Simulation summary

ZrSiO4 (P-421m, No. 113), at 2.5 gigapascals
functional: PET-OMat-S (machine-learned potential)
volume per atom: 10.3 Å³ per atom
experiment: ZrSiO4 (I41/amd) at ambient pressure: volume 10.97 Å³/atom (diffraction)

Heusler Ru2HfSn (Fm-3m)
functional: DFT-LDA
volume per atom: 15.8 Å³ per atom

YNbO4 (P4/nbm)
functional: MACE-MPA-0 (machine-learned potential)
volume per atom: 12.7 Å³ per atom
experiment: YNbO4 (C2/c): volume 12.22 Å³/atom (diffraction)

LaB2 (I4/mmm, No. 139)
functional: PET-OMat-S (machine-learned potential)
volume per atom: 19.1 Å³ per atom

Hf2AlTiC4 (Pmmm, No. 47), uniaxially strained by +1% along [100]
functional: PET-OMAD-S (machine-learned potential)
volume per atom: 11.3 Å³ per atom

zinc-blende SiC, biaxially strained by -1% in the (001) plane
functional: SCAN
volume per atom: 10.2 Å³ per atom
experiment: unstrained SiC (F-43m): volume 10.35 Å³/atom (diffraction)

LiScF4 (R-3m)
functional: DFT (PBE)
volume per atom: 11.5 Å³ per atom

YScAl2N4 (R-3m, No. 166)
functional: DFT (PBEsol)
volume per atom: 10.5 Å³ per atom

CdZnS2 (P3m1, No. 156)
functional: MACE-MPA-0 (machine-learned potential)
volume per atom: 23.1 Å³ per atom

W2MoO9 (Cmmm), -3% biaxial strain in the (100) plane
functional: DFT (PBEsol)
volume per atom: 14.1 Å³ per atom

Sb2AlP3 (P-3m1, No. 164)
functional: DFT (PBE)
volume per atom: 20.3 Å³ per atom

ZrHf3C4 (R-3m, No. 166)
functional: PET-MAD-S 1.6 (machine-learned potential)
volume per atom: 12.7 Å³ per atom

TiO2-II (Pbcn), -0.5% biaxial strain in the (001) plane
functional: GFN1-xTB (tight binding)
volume per atom: 9.1 Å³ per atom
experiment: unstrained TiO2 (P42/mnm): volume 10.39 Å³/atom (300 K, diffraction)

LiOsGe2O6 (Fm-3m, No. 225)
functional: MACE-MPA-0 (machine-learned potential)
volume per atom: 11.5 Å³ per atom

TiCoAl2 (Fm-3m, No. 225)
functional: DFT (PBE)
volume per atom: 13.9 Å³ per atom

VNb2TaC4 (R3m)
functional: DFT (PBE)
volume per atom: 10.7 Å³ per atom

orthorhombic CdSnO3, uniaxially strained by +1.5% along [010]
functional: r2SCAN meta-GGA
volume per atom: 12.3 Å³ per atom

KCuH2O2 (C2)
functional: DFT (PBEsol)
volume per atom: 13.9 Å³ per atom

Zr5Al2C3 (R-3m, No. 166), uniaxially strained by +1.5% along [11-20]
functional: PET-OMAD-S (machine-learned potential)
volume per atom: 16.3 Å³ per atom

RuCo (Pm-3m, No. 221)
functional: DFT (PBEsol)
volume per atom: 12.0 Å³ per atom

Ta6AlGeC4 (P-6m2, No. 187)
functional: r2SCAN meta-GGA
volume per atom: 13.1 Å³ per atom

delta-WN (P-6m2, No. 187), at 16 gigapascals
functional: PET-MAD-S 1.6 (machine-learned potential)
volume per atom: 9.7 Å³ per atom
experiment: WN (P-6m2) at ambient pressure: volume 10.23 Å³/atom (diffraction)

wurtzite SiGe, biaxially strained by +1.2% in the (0001) plane
functional: r2SCAN meta-GGA
volume per atom: 21.7 Å³ per atom

Co3InO6 (R3, No. 146)
functional: DFT (PBEsol)
volume per atom: 9.3 Å³ per atom